First-principles data

Crystal	Symmetry	Case	Theory	Result	experiment
trigonal InGaAlP<sub>3</sub>	P3m1, #156	-	GGA-PBE	density 3.722 g cm⁻³; mean distance to the closest neighbouring atom 2.407 angstrom; lattice parameter a 3.998 angstrom; lattice constant c 9.810 angstrom; mean distance d<sub>avg</sub> of the 4 nearest atoms from the P site 2.451 angstrom	-
hexagonal WHfS<sub>2</sub>Se<sub>2</sub>	P-6m2, #187	-	PBE+D3(BJ)	density 7.900 g cm⁻³; mean distance to the closest neighbouring atom 2.543 angstrom; lattice parameter a 3.372 angstrom; lattice constant c 12.48 angstrom; mean distance d<sub>avg</sub> of the 6 nearest atoms from the Hf site 2.626 angstrom	-
hexagonal HfC	P6<sub>3</sub>mc, #186	started as P63mc (form 2)	GGA-PBE	density 9.958 g cm⁻³; mean distance to the closest neighbouring atom 2.169 angstrom; lattice parameter a 3.614 angstrom; lattice constant c 16.85 angstrom; shortest interatomic distance involving Hf 2.142 angstrom	HfC (NaCl type, Fm-3m): density = 12.67 g/cm³ (X-ray density)
spinel CdAl<sub>2</sub>O<sub>4</sub>	Fd-3m, #227	-	GGA-PBE	density 5.027 g cm⁻³; mean distance to the closest neighbouring atom 1.987 angstrom; lattice parameter a 8.475 angstrom; mean distance d<sub>avg</sub> of the 6 nearest atoms from the Al site 1.962 angstrom	-
monoclinic Au<sub>3</sub>AgSn<sub>4</sub>	P2/m, #10	-	GGA-PBE	density 10.21 g cm⁻³; mean distance to the closest neighbouring atom 2.860 angstrom; lattice parameter a 5.663 angstrom; lattice constant b 4.381 angstrom; lattice constant c 7.692 angstrom; β (conventional cell) 90.05 °	-
NiAs-type MoN	P63/mmc	-	LDA	density 9.379 g cm⁻³; mean distance to the closest neighbouring atom 2.144 angstrom; lattice parameter a 2.885 angstrom; lattice constant c 5.401 angstrom; mean distance d<sub>avg</sub> of the 6 nearest atoms from the Mo site 2.144 angstrom	MoN (hexagonal): density = 9.18 g/cm³ (theoretical (full) density)
Ba₂SnRuO₆	P4/mmm	-	GGA-PBE	density 6.964 g cm⁻³; mean distance to the closest neighbouring atom 2.217 angstrom; lattice parameter a 5.859 angstrom; lattice constant c 4.102 angstrom; mean distance d<sub>avg</sub> of the 6 nearest atoms from the Ru site 2.042 angstrom	-
HfZrSi2O8	P2	-	r²SCAN	density 5.652 g cm⁻³; mean distance to the closest neighbouring atom 1.808 angstrom; lattice parameter a 5.268 angstrom; lattice constant b 5.332 angstrom; lattice constant c 5.346 angstrom; β (conventional cell) 117.4 °	-
2H-AgGaO2	P63/mmc	-	GGA-PBE	density 6.952 g cm⁻³; mean distance to the closest neighbouring atom 2.049 angstrom; lattice parameter a 3.039 angstrom; lattice constant c 12.52 angstrom; mean distance d<sub>avg</sub> of the 2 nearest atoms from the Ag site 2.116 angstrom	-
cubic ordered In<sub>0.75</sub>Ga<sub>0.25</sub>P	P-43m, #215	-	GGA-PBEsol	density 4.651 g cm⁻³; mean distance to the closest neighbouring atom 2.444 angstrom; lattice parameter a 5.770 angstrom; mean distance d<sub>avg</sub> of the 4 nearest atoms from the P site 2.500 angstrom	-
LaMnO3	R-3c	-	GGA-PBE	density 6.592 g cm⁻³; mean distance to the closest neighbouring atom 2.088 angstrom; lattice parameter a 5.605 angstrom; lattice constant c 13.44 angstrom; mean distance d<sub>avg</sub> of the 6 nearest atoms from the Mn site 2.004 angstrom	density = 6.785 g/cm³ (trigonal R-3c, polycrystal, XRD Rietveld), a = 5.501, c = 13.276 Å (diffraction)
Bi8Se9	R-3m	-	r²SCAN+D3(BJ)	density 7.818 g cm⁻³; mean distance to the closest neighbouring atom 2.914 angstrom; lattice parameter a 4.189 angstrom; lattice constant c 99.91 angstrom; d<sub>avg</sub> (Se site to first-shell neighbours) 2.970 angstrom	a = 4.16, c = 97.4 Å (single crystal)
hexagonal Ni<sub>2</sub>P	-	-	GGA-PBEsol	density 7.623 g cm⁻³; mean distance to the closest neighbouring atom 2.236 angstrom; lattice parameter a 5.803 angstrom; lattice constant c 3.325 angstrom; d<sub>avg</sub> (Ni site to first-shell neighbours) 2.467 angstrom	density = 7.2 g/cm³ (pycnometry), a = 5.85, c = 3.37 Å (Fe2P type)
monoclinic GeCTe<sub>4</sub>	C2, #5	-	GGA-PBE	density 4.630 g cm⁻³; mean distance to the closest neighbouring atom 2.335 angstrom; lattice parameter a 12.39 angstrom; lattice constant b 6.790 angstrom; lattice constant c 10.88 angstrom; β (conventional cell) 111.2 °	-
rock-salt SnSe	Fm-3m	-	rev-vdW-DF2	density 6.007 g cm⁻³; mean distance to the closest neighbouring atom 3.012 angstrom; lattice parameter a 6.024 angstrom; shortest interatomic distance involving Sn 3.012 angstrom	a = 5.99 Å (NaCl type, 298 K); SnSe (Pnma): density = 6.13 g/cm³
rock-salt BaSe	Fm-3m, #225	-	GGA-PBE	density 4.869 g cm⁻³; mean distance to the closest neighbouring atom 3.329 angstrom; lattice parameter a 6.657 angstrom; mean distance d<sub>avg</sub> of the 6 nearest atoms from the Se site 3.329 angstrom	density = 5.02 g/cm³ (B1), a = 6.6 Å